Computed values

- NpBr4 (I41/amd), +0.75% biaxial strain in the (100) plane: r²SCAN volume 32 Å³ per atom
- orthorhombic In4AlP4Sb (#44), at 1 GPa: LDA (remark: doubtful: the gap is so narrow that the bands may be inverted) electron effective mass 0.05 electron masses
- ZnY2SiN4 (I-42m): SevenNet-0 (machine-learned potential) formation energy -1.0 eV per atom
- rhombohedral Pt3Tl2SeS (#160): PBEsol (remark: doubtful) lattice constant c 14.40 Å
- hexagonal BaAl2Fe2O7 (#176), at 4.5 GPa: r²SCAN (remark: doubtful) hole mass (harmonic mean over directions) 1.856 m_e
- tetragonal CsCo2Se2 (#139): PBEsol+SOC magnetic moment 0.3 μB per atom
- monoclinic C5H6O2 (#14), at 3 GPa: r2SCAN+D3(BJ) lattice constant a 8.439 Å, lattice constant b 10.36 Å, lattice constant c 10.73 Å, density 1.698 g/cm³, mean distance to the nearest neighbour 1.115 Å, shortest distance from C to its first shell of neighbours 1.078 Å; vs expt.: C5H6O2 (P21/c): a = 9.1 Å (single crystal, 163 K, single-crystal X-ray diffraction, on the paper's own axes)
- TaTi3C2Si2 (Pmm2), at 6 GPa: MACE-MPA-0 (machine-learned potential) volume 13 Å³ per atom
- hexagonal Pd3Sn (#194), cell parameters taken from Ag3Sn: revTPSS density of states within about 0.2 eV of the Fermi level 0.402 states/eV per atom
- C6H3Cl3 (C2/c), -0.8% biaxial strain in the (001) plane: r2SCAN+rVV10 volume 14 Å³ per atom
- cubic TlMnBr3 (#221), cell parameters taken from TlMnCl3: PBEsol+DMFT largest lasting moment of a d shell in the paramagnet 4.753 μB, largest instantaneous moment of a d shell 4.777 μB
- orthorhombic Ca2Zn4AlGa3 (#21): SG4 formation energy -0.3 eV per atom
- Co4Pt5Cd (P4/mmm), on the lattice of Co4Pt5Zn: LDA density of states within about 0.2 eV of the Fermi level 1.042 states/eV per atom, spin polarisation near the Fermi level -47.40 %, largest spin moment on one atom 1.737 μB, orbital moment of the most magnetic element 0.074 μB
- monoclinic S (sulfur) (#15), at 6 GPa: HSE06+D3 lattice constant a 4.989 Å, lattice constant b 6.952 Å, lattice constant c 4.833 Å, density 2.716 g/cm³, mean distance to the nearest neighbour 1.967 Å, shortest distance from S to its first shell of neighbours 1.967 Å; vs expt.: S (C2/c): a = 12.533, b = 10.275 Å (single crystal, 163 K, single-crystal X-ray diffraction, on the paper's own axes); S (S10, C2/c) at ambient pressure: density = 2.103 g/cm³ (163 K)
- WCl3Br (C2/m), at 0.5 GPa: rev-vdW-DF2 (remark: doubtful: the gap is so narrow that the bands may be crossed or inverted) calculated band gap 0.0 eV
- tetragonal AgPd2Zn (#123), initial structure: P4/mmm: PET-MAD-S 1.6 (machine-learned potential) lowest optical phonon at the zone centre (negative if imaginary) 106.4 cm⁻¹
- hexagonal Ti2AlO (#194): MACE-MPA-0 (machine-learned potential) bulk modulus 167 GPa
- TeSe2 (P41212): SCAN calculated band gap 0.8 eV
- orthorhombic RuPt2NiAl4 (#65), +2% (010) biaxial strain: WC density of states within about 0.2 eV of the Fermi level 0.460 states/eV per atom
- trigonal HfNbS4 (#164): HSE03 calculated band gap 0.0 eV
- monoclinic C12F8AuN5O3 (#5): r2SCAN+D3(BJ) (remark: doubtful) electron effective mass 4.84 electron masses
- hexagonal MoRuCo (#194), [1-100] axis strained uniaxially by +1.5%: vdW-DF2 density of states within about 0.2 eV of the Fermi level 0.834 states/eV per atom, energy relative to the unstrained cell 2.843 meV/atom, uniaxial stress, positive in tension 4.430 GPa
- tetragonal Co4AgRu5 (#123), [100] axis strained uniaxially by +1%: SevenNet-0 (machine-learned potential) energy relative to the unstrained cell 0.486 meV/atom, uniaxial stress, positive in tension 1.206 GPa
- hexagonal ReIr3 (#194): PBEsol volume 14 Å³ per atom